orthorhombic NbRh (Pmma) (+1% uniaxial strain along [010]) was studied in PBE, where its density of states N(E) averaged over approximately E_F ± 0.2 eV equals 1.044 states/eV per atom and its Fermi velocity averaged over the Fermi surface equals 3.906 10⁵ m/s. Within PBEsol, 3C-AlN is found to have a bulk elastic modulus of 192 GPa. Measurements on AlN (wurtzite, P63mc) find a bulk modulus of 207.9 GPa. Cu3Se2Te (P3m1) was studied in PBEsol, where its density of states N(E) averaged over approximately E_F ± 0.4 eV equals 0.352 states/eV per atom. Within CHGNet 0.3.0 (machine-learned potential), cubic Ni4SiGeO8 (F-43m) (-1.5% biaxial strain in the (001) plane) is found to have a V/N of 9.8 Å³/atom. Within mBJ, orthorhombic Ga2AlPAs2 (Imm2) (+0.5% biaxial strain in the (001) plane) is found to have an electron effective mass of 0.13 m0. monoclinic Zn3S2Se (Cm) was studied in r2SCAN, where its E_f equals -0.93 eV/atom. Within SCAN, trigonal RuCoNiAl3 (P3m1) is found to have a density of states N(E) averaged over approximately E_F ± 0.2 eV of 0.415 states/eV per atom. CoMnO3 (R-3) (+1.5% uniaxial strain along [0001]) was studied in PBEsol, where its density of states N(E) averaged over approximately E_F ± 0.2 eV equals 0.562 states/eV per atom, its maximum site-projected spin moment equals 2.536 μB, its ΔE vs. the undeformed cell equals 1.263 meV per atom and its uniaxial stress (tension positive) equals 3.255 GPa.